formula	symmetry	case	theory	remark	result	lab value
intermetallic FePb4	P4/mcc, #124	-	MS1	-	spin polarization near the Fermi level -9.02 %; maximum local spin moment 2.724 Bohr magnetons	-
aluminum copper indium oxide Al2CuInO5	P3m1, #156	with the lattice vectors of Sc2CuInO5	rev-vdW-DF2	doubtful	spin polarization near the Fermi level -30.90 %	-
intermetallic FeSn2	Fddd, #70	-	r2SCAN	-	spin polarization near the Fermi level -20.52 %; isotropic shear modulus μ (Hill approximation) 40.47 GPa; E_VRH 103.6 GPa; maximum local spin moment 2.672 Bohr magnetons; Hill-averaged Poisson ratio 0.280; speed of sound (longitudinal, polycrystalline) 4.008 km/s	FeSn2 (I4/mcm): ordered moment 1.7 μB (for Fe, 5 K, magnetic structure in MAGNDATA)
HfVSe2Te2	Cm, #8	-	r²SCAN+D3(BJ)	-	spin polarization near the Fermi level 52.59 %; isotropic shear modulus μ (Hill approximation) 18.47 GPa; E_VRH 46.39 GPa; maximum local spin moment 1.638 Bohr magnetons; Hill-averaged Poisson ratio 0.256	-
CaCo2Ge2	I4/mmm	on the lattice of CaCo2Sn2	AM05	-	spin polarization near the Fermi level 15.58 %; maximum local spin moment 0.376 Bohr magnetons	-
LaCuSb2O7Cl	P4/mmm	at 3 GPa	r2SCAN	-	spin polarization near the Fermi level -63.46 %; maximum local spin moment 0.693 Bohr magnetons	-
IrNi3Cu3	I4mm	-	PBEsol	-	spin polarization near the Fermi level -45.85 %	-
intermetallic Co7Rh	Imm2, #44	-	PBEsol	-	spin polarization near the Fermi level -40.86 %; maximum local spin moment 1.727 Bohr magnetons	-